Computed values

Zn3CrO6 in R3; r2SCAN meta-GGA; ρ: 5.391 g cm⁻³; nearest-neighbor distance averaged over all atoms: 1.834 angstrom; cell length a: 5.161 angstrom; unit-cell parameter c: 13.79 angstrom; average first-shell bond length around the Zn site: 2.069 angstrom
A15 IrTi3, uniaxially strained by +2% along [001]; HSEsol; volume: 15.1 Å³/atom; vs measured: unstrained IrTi3 (Pm-3n): volume = 15.71 Å³/atom (diffraction)
La2Cs2SSe3 in #156; PBEsol+D3(BJ); volume: 32.6 Å³/atom
Pt7Ta in #225; GFN1-xTB (tight binding); bulk modulus B_0: 203 GPa
Pt3NiSrS5O3 in #8; HSE06 hybrid DFT; largest local magnetic moment (spin contribution): 1.565 Bohr magnetons
Al5Cu2Ni2Rh in #99, under biaxial strain of +0.5% in the (001) plane; r2SCAN meta-GGA; mean density of states in a window of roughly ±0.2 eV centred on E_F: 0.340 states/eV per atom; half-trace of the in-plane stress tensor (compression negative): 0.839 GPa
C26H8Br2F14N2O4 in #2, at 2 GPa; HSE06+D3 (remark: doubtful); hole effective mass (harmonic mean over directions): 4.533 mₑ
Ag4Pt5Rh in #123; SOGGA; mean density of states in a window of roughly ±0.2 eV centred on E_F: 0.987 states/eV per atom